We ran SCAN on NiAs-type CrSb (ferromagnetic) and found that its density of states within about 0.4 eV of the Fermi level is 0.430 states/eV per atom, its spin polarisation near the Fermi level is 63.79 % and its largest spin moment on one atom is 3.192 μB. Experiment gives CrSb (P63/mmc) an ordered moment of 2.48 μB (for Cr, give or take 0.13, at 1.5 K, by neutron diffraction, on a single crystal). We ran DFT-PBEsol on InGa2N3 (I-4m2) and found that its density is 6.486 g/cm³, its mean distance to the nearest neighbour is 1.991 Å, its lattice constant a is 3.283 Å, its lattice constant c is 14.07 Å and its mean distance from the N site to its 4 nearest neighbours is 2.020 Å. When orthorhombic HfO2 (Pca21) is calculated with DFT-PBE, the energy relative to the P21/c structure is 28.09 meV/atom. We ran PBE0 on monoclinic CuInF4 (C2/m) (-2.4% biaxial strain parallel to (001), zero out-of-plane strain) (remark: doubtful: the step to a band edge, which was taken from another method's bands, may not hold here) and found that its calculated smallest direct gap is 1.651 eV.